Computed values

We ran PET-OMAD-S (machine-learned potential) on hafnium zirconium tantalum nitride (Hf<sub>3</sub>ZrTa<sub>2</sub>N<sub>6</sub>) (C2) (uniaxial strain ∥ [001]: -1.2%) and found that its volume is 11 Å3/atom. When Ge<sub>5</sub>C<sub>3</sub> (P-43m) (uniaxial strain ∥ [001]: -2%) is calculated with PBE, the volume is 15 Å3/atom. In experiments on Mn3PtN (Pm-3m), the volume is 12.53 Å³/atom (diffraction). We ran PET-OMat-S (machine-learned potential) on manganese platinum nitride (Mn<sub>3</sub>PtN) (R-3m) and found that its volume is 13 Å3/atom. When titanium tin selenide (TiSnSe<sub>4</sub>) (P3m1) (under 1.5 GPa pressure) is calculated with LDA, the volume is 22 Å3/atom.